First-principles data

Compound; Space group; Case; measured; Method; Remark; Result
PbSiP2; P3m1; -; -; PET-OMAD-S+D3(BJ) (machine-learned potential); -; volume 23.9 Å³/atom
lithium bismuth vanadium oxide LiBiV2O7; C2, no. 5; -; -; r2SCAN; doubtful; electron effective mass 2.15 m_e
PbGe3Se4; Pm, no. 6; biaxial ε∥ = +3%, (001) plane; -; rev-vdW-DF2; -; electron effective mass 0.31 m_e
vanadium chromium chloride VCrCl6; -; 2D slab, +1% in-plane uniaxial strain perpendicular to the shortest lattice vector, other dimensions fixed; -; PET-OMat-S (machine-learned potential); -; "energy relative to the unstrained cell 0.420 meV/atom; uniaxial stress, positive in tension 0.322 N/m"
lithium tantalum niobium oxide Li2TaNbO6; R-3, no. 148; under uniaxial strain of +2.4% in the [0001] direction; -; optB88-vdW; -; computed smallest direct gap 3.105 eV
magnesium oxide MgO; -; under biaxial strain of -2.4% in the (001) plane, other dimensions fixed; unstrained MgO (cubic, Fm-3m): band gap = 7.5 eV; HSE06@PBE; -; computed band gap 6.71 eV
ordered Sn0.5Ge0.25Si0.25; P-4m2, no. 115; biaxial ε∥ = +0.5%, (001) plane; -; PBEsol; -; "energy relative to the unstrained cell 0.279 meV/atom; mean in-plane stress, positive in tension 0.422 GPa"
cadmium tin sulfide CdSnS2; P4mm, no. 99; -; -; rev-vdW-DF2; -; "lattice constant a 5.030 Å; lattice constant c 3.852 Å; density 5.030 g/cm³; mean distance to the nearest neighbour 2.644 Å"
strontium zirconium tin oxide Sr2ZrSnO6; P4/mcc, no. 124; -; -; LAK; doubtful: it includes the strain energy of another functional's geometry; formation energy -3.12 eV/atom
Ga3AlAs4; I-42m; -; -; rev-vdW-DF2; without LO-TO splitting; highest zone-center phonon 348 cm-1
gallium nitride GaN; -; -; bulk modulus = 210 GPa (isotropic average of measured elastic constants); PBEsol; -; bulk modulus 189 GPa
magnesium cadmium zinc selenide MgCd2ZnSe4; Cm, no. 8; -; -; MACE-MPA-0+D3(BJ) (machine-learned potential); -; bulk modulus 49 GPa
strontium hafnium zirconium oxide Sr2HfZrO6; Pmna, no. 53; -; -; optB88-vdW; -; computed smallest direct gap 3.798 eV
ZnGeN2; P3m1, no. 156; -; -; PBEsol; -; bulk modulus 161 GPa
Mg2Zn5S6Se; R3m, no. 160; -; -; SevenNet-l3i5 (machine-learned potential); -; bulk modulus 63 GPa
ordered GaSe0.5S0.5; -; 2D slab, +2% uniaxial strain along the shortest lattice vector, other dimensions fixed; -; PW91; -; computed band gap 1.75 eV